Simulation summary

compound, symmetry, system, expt., functional, result
GaN, -, -, "shear modulus = 118 GPa, Young's modulus = 295 GPa (nanoindentation), C11 = 390 GPa (298 K), C12 = 145 GPa (single crystal, 300 K), C13 = 106 GPa (single crystal, 300 K)", GGA-PBE, shear modulus (Hill average) 102.5 GPa; Young's modulus (Hill average) 256.2 GPa; elastic constant C11 319.4 GPa; elastic constant C12 111.6 GPa; elastic constant C13 81.74 GPa
awaruite (Ni₃Fe), -, -, "C11 = 246 GPa (298 K), C12 = 148 GPa (298 K), C44 = 123 GPa (rectangular parallelepiped resonance)", EAM (force field), shear modulus (Hill average) 69.89 GPa; Young's modulus (Hill average) 182.9 GPa; elastic constant C11 202.1 GPa; elastic constant C12 137.8 GPa; elastic constant C44 116.8 GPa
MnFeNi₂, "Imm2, no. 44", -, -, MEAM (force field), shear modulus (Hill average) 60.96 GPa; Young's modulus (Hill average) 163.1 GPa; Poisson's ratio (Hill average) 0.338; longitudinal speed of sound in a polycrystal 5.517 km/s; transverse speed of sound in a polycrystal 2.732 km/s; elastic Debye temperature 403.3 K
Ga₄AlAs₂Sb₃, "R3m, no. 160", -, -, PET-OMat-S (machine-learned potential), shear modulus (Hill average) 30.16 GPa; Young's modulus (Hill average) 75.17 GPa; elastic constant C11 93.66 GPa; elastic constant C12 29.59 GPa; elastic constant C13 23.27 GPa; elastic constant C33 104.4 GPa
Ti₃Cu, "Pm3̄n, no. 223", -, -, WC, shear modulus (Hill average) 58.03 GPa; Young's modulus (Hill average) 152.0 GPa; elastic constant C11 235.9 GPa; elastic constant C12 81.74 GPa; elastic constant C44 47.93 GPa; Poisson's ratio (Hill average) 0.310
GeSiO₄, "Cmmm, no. 65", -, -, GGA-PBEsol, shear modulus (Hill average) 166.5 GPa; Young's modulus (Hill average) 412.2 GPa
InGaAs₂, "P3m1, no. 156", fixed InGaSb₂ cell, -, PET-OMat-S (machine-learned potential), shear modulus (Hill average) 21.59 GPa; Young's modulus (Hill average) 43.12 GPa; elastic constant C11 44.49 GPa; elastic constant C12 1.89 GPa; elastic constant C13 -3.25 GPa; elastic constant C33 49.23 GPa
RuFeNiAl, "F4̄3m, no. 216", -, -, MACE-MPA-0 (machine-learned potential), shear modulus (Hill average) 71.77 GPa; Young's modulus (Hill average) 192.0 GPa; elastic constant C11 243.5 GPa; elastic constant C12 173.3 GPa; elastic constant C44 115.4 GPa; Poisson's ratio (Hill average) 0.337